Calculated properties

Compound	Space group	Case	Functional	Remark	Result	experiment
Zn₄S₃Te	Cm	-	PBE0@PBE	-	calculated band gap 2.6 eV	-
Ga3PAs2	Cm	Cm order with 50% unlike pairs	PBE+D3(BJ)	doubtful: it includes the strain energy of another functional's geometry	energy relative to the Cm order with 44% unlike pairs -1.690 meV/atom	-
Hf₂MnCo	I4/mmm	-	r2SCAN	doubtful: it includes the strain energy of another functional's geometry	energy relative to the P4/mmm order with 33% unlike pairs -1.177 meV/atom	-
Sr2OCl2	Cmmm	on the lattice of Sr2OBr2	LDA	-	calculated band gap 3.1 eV	-
Ni₃Fe	Pmmn	-	LDA	-	net moment 1.1 μB per atom	Ni3Fe (Pm-3m): saturation moment per atom 1.183 μB (magnetic induction)
tantalum carbide (TaC)	P6̄2m	lattice parameters set to TaN values	PET-OMat-S (machine-learned potential)	-	elastic constant C44 160.3 GPa	-
Cd₂SnGeO₆	R3	-	PBEsol	-	mean electron mass 0.15 electron masses	-
CuAu-ordered GaAlN₂	P4̄m2	-	HSE06	-	calculated band gap 4.2 eV	-
CuAu-ordered InGaSb₂	P4̄m2	-	SevenNet-l3i5+D3(BJ) (machine-learned potential)	-	volume 31 Å³ per atom	-
MgNiO₂	R3̄m	-	PBE	doubtful: it includes the strain energy of another functional's geometry	energy of formation -1.6 eV per atom	-
zirconium titanate (ZrTiO₄)	I4̄m2	ε_biax = +2% in the (001) plane	PET-OMat-S+D3(BJ) (machine-learned potential)	-	volume 13 Å³ per atom	-
EuCaMn4P4	P2/m	+0.8% biaxial strain in the (001) plane	PBE	-	net moment 1.5 μB per atom	-